1. barium monoxide (P4/nmm): GLLB-SC theoretical energy band gap 6.6 eV [observed: BaO (Fm-3m): band gap 4.2 eV (single crystal)]
2. rhodium sesquisulfide (R-3c), at p = 6 GPa: DFT-r2SCAN theoretical energy band gap 0.6 eV [observed: Rh2S3 (Pbcn) at ambient pressure: band gap 0.8 eV (300 K, thermal activation)]
3. PtPd$_2$NiGe$_2$ (P-4m2): WC theoretical energy band gap 0.0 eV
4. aluminum nitride, +1.2% [0001]/[11-20] shear strain: GW (G0W0@PBE) theoretical energy band gap 5.9 eV [observed: unstrained AlN (P63mc): band gap 6.1 eV (direct)]
5. SiGe$_3$O$_8$ (Immm), +3% isotropic strain within the (001) plane: HSE06@PBE theoretical energy band gap 3.3 eV
6. MoReS$_3$Se, nanosheet, uniaxial ε = +0.75% along the shortest lattice translation: DFT-PBE theoretical energy band gap 0.0 eV
7. Mg2CdZnO4 (Pm), +1.6% biaxial strain in the (001) plane, other dimensions held: HSE06@PBE theoretical energy band gap 2.6 eV
8. HfZr$_3$O$_8$ (I4/mmm): DFT-HSE06 theoretical energy band gap 5.0 eV
9. NbPtSi (F-43m): DFT-r2SCAN theoretical energy band gap 0.0 eV
10. NaI (Fm-3m): DFT-PBEsol theoretical energy band gap 3.6 eV [observed: band gap 5.9 eV]
11. Rb2CaHfSe4 (C2/m), +2.4% uniaxial strain along [100]: HSE06@PBE theoretical energy band gap 1.9 eV
12. RhCd2 (P4/mmm), -0.8% biaxial strain in the (001) plane: WC theoretical energy band gap 0.0 eV